{"formula": "Mg₂CuZnO₄", "sg": "Amm2", "xc": "r2SCAN", "DOS near EF (about ±0.2 eV) [states/eV per atom]": 0.448, "spin polarization near the Fermi level [%]": -99.98, "max. atomic spin moment ms [μB]": 0.636}
{"formula": "Mg₂CuO₃", "sg": "Immm", "case": "+1.6% uniaxial strain along [010]", "xc": "PBE", "lattice parameter a [Å]": 3.003, "length of lattice vector b [Å]": 4.311, "c-axis length [Å]": 8.982, "mass density [g/cc]": 4.575, "mean nearest-neighbour distance [Å]": 2.113, "distance from magnesium to the closest atom in its first coordination shell [Å]": 2.104}
{"formula": "Mn2FePd3", "sg": "Cmmm", "xc": "PBEsol", "DOS near EF (about ±0.2 eV) [states/eV per atom]": 0.921, "spin polarization near the Fermi level [%]": -63.97, "max. atomic spin moment ms [μB]": 3.673}
{"formula": "cubic perovskite RbZnF3", "sg": "Pm-3m", "xc": "r²SCAN+D3(BJ)", "volume [Å³/atom]": 13.7, "measured": "RbZnF3 (P63/mmc): volume 14.50 Å³/atom (diffraction)"}
{"formula": "LiH₂N", "sg": "P4₂/ncm", "xc": "PBE+D3", "energy relative to the I4̄ phase [meV per atom]": 19.18}
{"formula": "Pb₂FeBiO₆", "sg": "Fm3̄m", "case": "at 7.5 GPa", "xc": "TPSS", "remark": "not the ground state", "DOS near EF (about ±0.2 eV) [states/eV per atom]": 0.264, "spin polarization near the Fermi level [%]": -76.50, "max. atomic spin moment ms [μB]": 2.297}
{"formula": "Ag₃CuNi₂Sn₂", "sg": "Pm", "case": "+6.75% shear strain between [100] and [010]", "xc": "r2SCAN", "calculated bandgap [eV]": 0.00}
{"formula": "Te-I", "case": "+0.75% uniaxial strain along [11-20]", "xc": "LDA", "E(ε) − E(0) [meV per atom]": 0.187, "tension-positive uniaxial stress [GPa]": 0.242}
{"formula": "SrGa2In2", "sg": "Imm2", "case": "-2.4% biaxial strain in the (010) plane", "xc": "PBE", "distance from In to its farthest first-shell neighbor [Å]": 2.919, "strain perpendicular to the (010) plane [%]": 2.227}
{"formula": "TaNb3N4", "sg": "Pmm2", "xc": "PBE", "calculated direct gap Eg,dir [eV]": 0.655}
{"formula": "Fe₂Cu₂InAl", "sg": "P6̄m2", "case": "at 10 GPa", "xc": "PW91", "magnetization M [μ_B/atom]": 0.69}
{"formula": "Pb₂AlNbO₆", "sg": "P4/mmm", "xc": "r2SCAN", "remark": "doubtful: it includes the strain energy of another functional's geometry", "enthalpy of formation [eV/atom]": -2.36}